First-principles data

tetragonal Ti2N2O (I4/mmm) by DFT (PBEsol) (remark: doubtful) → direction-averaged hole mass mh (harmonic mean) 0.510 m_0
monoclinic CaInAlCl4F2 (C2) by DFT (PBEsol) → average electronic part of the relative permittivity 3.019, direction-averaged n(0) 1.738
trigonal K3F2Cl (P-3m1) by DFT (PBEsol) → C13 19.61 GPa, C33 41.10 GPa, C44 19.51 GPa, ν (Hill average) 0.272, speed of sound (longitudinal, polycrystalline) 4.387 km s⁻¹, transverse wave speed cT in a polycrystalline solid 2.455 km s⁻¹
tetragonal CdBiO2I (I4mm) by hybrid DFT (HSE06) → calculated bandgap energy 2.39 eV; vs experimental value: CdBiO2I (alloy, I4/mmm): band gap = 2.52 eV (nanostructure, optical absorption edge)
Cs2KRuH6 (Fm-3m) by MACE-MPA-0 (machine-learned potential) → average volume per atom 17.0 Å3/atom
trigonal TiTaGaC (P-3m1), under biaxial strain of -1.5% in the (0001) plane by MACE-MPA-0 (machine-learned potential) → strain energy 6.885 meV per atom, average of the two in-plane principal stresses (tension taken as positive) -5.339 GPa
Hf2IrAl3 (R-3m) by MACE-MPA-0 (machine-learned potential) → formation energy per atom -0.70 eV/atom
tetragonal BeZnGe2N4 (I-4) by DFT (PBEsol) → calculated bandgap energy 2.40 eV